Simulation summary

* AgSbTe2 (R-3m), (01-15) surface: r2SCAN+rVV10 (remark: perhaps lowered by a distortion) specific surface energy 0.41 J m⁻²
* LaAuO (P4/nmm): r2SCAN+rVV10 formation energy per atom -2.40 eV per atom
* Ti5ZnGa3 intermetallic (P6_3/mcm), (10-11) surface: r²SCAN specific surface energy 1.91 J m⁻²
* lithium yttrium iodide (LiYI4) (P2/m): r2SCAN+D4 atomic volume 37.8 Å3/atom
* calcium tin oxide (Ca2Sn3O8) (C2/m): G₀W₀@r2SCAN, before the exciton calculated G0W0 band gap without excitonic effects 4.97 eV
* zinc cobalt oxide (ZnCo2O4) (Fd-3m): r²SCAN bulk elastic modulus 230 GPa
* hafnium zirconium oxide (HfZr3O8) (I-42m): HSE06 calculated E_g (direct) 5.88 eV
* Tl2HfF6 (P-3m1): r²SCAN atomic volume 17.2 Å3/atom
* In2(CN2)3 (R-3c), (10-11) surface: r2SCAN+rVV10 specific surface energy 0.80 J m⁻²
* copper mercury aluminum telluride (CuHg2AlTe4) (I-42m): r2SCAN+rVV10 atomic volume 30.6 Å3/atom
* orthorhombic perovskite BaTiO3, interstitial cobalt atom: r2SCAN, against HSE06's band edges deepest defect energy level (above the VBM or below the CBM, whichever is closer) 1.75 eV
* Mg2PN3 (Cmc21), Ge on P's site: r2SCAN, against HSE06's band edges energy of the defect's acceptor level (E_VBM = 0) 0.65 eV, deepest defect energy level (above the VBM or below the CBM, whichever is closer) 0.65 eV
* SrBiSe2F (P4/nmm): HSE06+D3 formation energy per atom -1.92 eV per atom
* Ag16Mg8Ge7SiO32 (I-4), (101) surface: r²SCAN (remark: may be polar) specific surface energy 0.96 J m⁻²
* Pd7Se2 (P21/c), (012) surface: r²SCAN workfunction 4.96 eV
* zinc indium tin oxide (ZnIn2SnO6) (Ibca), elements: metals: r²SCAN ΔE for the lowest-energy site swap of two unlike atoms 0.15 eV
* CaIn2 intermetallic (P6_3/mmc), (11-20) surface: r2SCAN+rVV10 workfunction 4.10 eV
* orthorhombic perovskite CdHfO3: HSE06 calculated E_g (direct) 4.05 eV
* tungsten iodide (W3I7) (P2_1/c): r²SCAN theoretical density 5.94 g/cc, ΔE vs. competing phases 10 meV/atom, cohesive energy 3.51 eV per atom
* magnesium tin oxide (MgSn2O3) (Pnma): HSE06 calculated band gap E_g 1.68 eV
* LiNiPO4 (Pnma): r2SCAN+rVV10 theoretical density 3.96 g/cc, ΔE vs. competing phases -17 meV/atom, cohesive energy 5.28 eV per atom
* yttrium hafnium nitride (YHf3N4) (P6_3/mmc), interstitial beryllium atom: r²SCAN (remark: with one N atom pushed out of its site, with the framework broken) binding energy of an extra beryllium atom to the host lattice -4.35 eV
* cubic SrTiO3: r2SCAN+rVV10 net magnetization 0.00 μ_B/atom
* lanthanum palladium antimonide (LaPd4Sb2) (P4_2/mnm): r²SCAN formation energy per atom -0.78 eV per atom
* strontium zinc oxide (SrZnO2) (Pnma): r²SCAN atomic volume 13.8 Å3/atom [observed: volume = 13.90 Å³/atom (diffraction)]
* ErAlGeO5 (Pbam): HSE06 atomic volume 10.4 Å3/atom
* ruthenium zinc silicide (Ru5ZnSi4) (R-3m): r²SCAN atomic volume 12.5 Å3/atom
* NaBaSn intermetallic (Imm2): r²SCAN bulk elastic modulus 24 GPa
* PtAsS (Pbcn): HSE06+D3 calculated E_g (direct) 2.27 eV, calculated band-gap energy (incl. SOC) 2.00 eV, theoretical density 8.75 g/cc, ΔE vs. competing phases 93 meV/atom
* Ge8Te7Se (R3m), neutral Ge vacancy, Ge-rich: r2SCAN+rVV10 formation energy E_f 0.12 eV
* silver rhenium oxide (AgReO4) (I4_1/a): r²SCAN theoretical density 7.12 g/cc, ΔE vs. competing phases -147 meV/atom, cohesive energy 4.99 eV per atom [observed: density = 7.05 g/cm³ (298 K)]
* CdZn4Se5 (I-4m2): r²SCAN theoretical density 5.35 g/cc, ΔE vs. competing phases 9 meV/atom, cohesive energy 2.78 eV per atom